First-principles data

We ran PBE on Zr6CN3 in R3 and found that its lattice constant a is 5.681 Å and its lattice constant c is 15.83 Å.

When MgCl2 (P-3m1) is measured, a = 3.641, c = 5.927 Å (diffraction). When CdI2-type anhydrous magnesium chloride is calculated with rev-vdW-DF2, the lattice constant a is 3.630 Å and the lattice constant c is 5.801 Å.

When ordered In0.5Al0.5N in P3m1 is calculated with r2SCAN, the lattice constant a is 3.309 Å and the lattice constant c is 5.456 Å.

We ran PBEsol on InScO3 in C2/m and found that its lattice constant a is 11.93 Å, its lattice constant b is 3.205 Å, its lattice constant c is 6.802 Å, its density is 5.520 g/cm³, its mean distance to the nearest neighbour is 2.045 Å and its β of the conventional cell is 106.0 °.